Experimentally, CaH2O2 (P-3m1) has a volume of 10.96 Å³/atom (diffraction).
Q: What does vdW-DF-cx give for CaH2O2 [P-3m1]?
A: The average volume per atom is 10.6 Å³ per atom.

Q: What does DFT (r2SCAN) give for Sn replacing Ga (SnGa) (3-fold site) in tetragonal Ga5CoLu [P4/mmm, tetragonal] (on 1 of 20 sublattice sites)?
A: The substitutional energy is 0.81 eV.

Task: estimate the rVV10 result for rhombohedral TaSTe [R3m, rhombohedral].
Answer: density of states N(E) averaged over approximately EF ± 0.2 eV 0.929 states/eV per atom and avg. Fermi velocity vF 2.253 10⁵ m/s

Q: What does PET-OMat-S (machine-learned potential) give for a neutral Ga monovacancy (VGa) in monoclinic GaInSb2 [Cm, monoclinic] (36-atom supercell, referenced to the pure elements)?
A: The defect formation energy is 0.44 eV.

Task: estimate the DFT (r2SCAN) result for a neutral Sb monovacancy (VSb) in CuAu-ordered Ga2AsSb [P-4m2, tetragonal] (32-atom supercell, referenced to the pure elements).
Answer: defect formation energy 2.74 eV

Q: What does WC give for hcp Y (0001) (d_slab = 11.1 Å) (remark: doubtful: it includes the strain energy of another functional's geometry)?
A: The specific surface energy is 1.10 J m-2.

Q: What does DFT (PBE) give for monoclinic Ru2GeSi (001) [P2_1, monoclinic] (d_slab = 9.7 Å)?
A: The specific surface energy is 2.11 J m-2.

Q: What does SevenNet-0 (machine-learned potential) give for an atomically thin sheet of TiZr2HfS8?
A: The E_f is -1.45 eV/atom.

Q: What does PW91 give for cubic B4PN3 [P-43m, cubic]?
A: The theoretical band-gap energy is 1.77 eV.

Q: What does DFT (r2SCAN) give for monoclinic VLi2O2F (100) [C2/m, monoclinic] (d_slab = 8.8 Å)?
A: The WF is 3.04 eV.

Task: estimate the PBE+D3(BJ) result for the (110) surface of chalcopyrite AgGaS2 [I-42d] (4.0 Å film).
Answer: E_vac − E_VBM 6.31 eV

Task: estimate the DFT (PBEsol) result for rhombohedral AlGaP2 [R3m, rhombohedral].
Answer: average volume per atom 20.3 Å³ per atom

Task: estimate the DFT (PBEsol) result for the (010) surface of InGaPAs [Cm] (8.1 Å film).
Answer: E_vac − E_VBM 5.13 eV

Measurements on CdF2 (Fm-3m) find a formation enthalpy of -164.9 kcal/mol (298 K).
Q: What does DFT (r2SCAN) give for fluorite CdF2 [Fm-3m]?
A: The E_f is -2.49 eV/atom.

Task: estimate the DFT (LDA) result for monoclinic SnTiS4 [P2/m, monoclinic].
Answer: density of states N(E) averaged over approximately EF ± 0.2 eV 0.190 states/eV per atom

Q: What does WC give for monoclinic ScLuGa2O6 [Cm, monoclinic] (remark: doubtful)?
A: The mh* (harmonic average over directions) is 1.610 m_e.